DFT results

Rh2Ag (space group P-3m1) was studied in HSE06, where its K0 equals 185 GPa. CaPdAlSi (space group R3m) was studied in PBEsol, where its electronic DOS in a window of about ±0.4 eV centered on the Fermi energy equals 0.442 states/eV per atom. Within HSE06, Zr4C (space group Pm-3m) (remark: doubtful: it includes the strain energy of another functional's geometry) is found to have a formation energy of -0.29 eV/atom. Co2Al2Ga (space group P-3m1) was studied in PBEsol, where its formation energy equals -0.39 eV/atom. Within r2SCAN, Sc2GeTe (space group R-3m) is found to have a formation energy of -1.20 eV/atom. Within mBEEF, LaAlY2Ag4 (space group P4/mmm) (1 + 1 superlattice) is found to have an electronic DOS in a window of about ±0.4 eV centered on the Fermi energy of 0.649 states/eV per atom. ordered CaGe0.5Si0.5N2 (space group I-4) was studied in PBEsol, where its orientationally averaged effective hole mass (harmonic average) equals 0.968 m₀. Within MACE-MPA-0 (machine-learned potential), BaMg2CuIn (space group I4mm) is found to have an elastic stiffness coefficient c44 of 21.14 GPa, a νH of 0.301, an aggregate compressional wave velocity VP of 3.433 km s⁻¹, a vt (polycrystal) of 1.831 km s⁻¹ and a Debye temperature (elastic) of 202.1 K. Within PBEsol, MnFeB (space group P4/mbm) (1 + 1 superlattice) is found to have a formation energy of -0.41 eV/atom. Zr6Ga2CN (space group C2/m) (superlattice period 1 + 1) was studied in mTASK, where its theoretical bandgap equals 0.00 eV. ordered PtTe0.5Se0.5S (space group P3m1) (superlattice period 1 + 1) was studied in OFR2, where its electronic DOS in a window of about ±0.4 eV centered on the Fermi energy equals 0.250 states/eV per atom. A15 Nb3Sn (space group Pm-3n) was studied in r2SCAN, where its formation energy equals -0.23 eV/atom. In experiments on NbSn0.3333 (alloy, Pm-3n), the formation enthalpy is -21.59 kJ/mol (298 K, Knudsen effusion mass spectrometry at high temperature).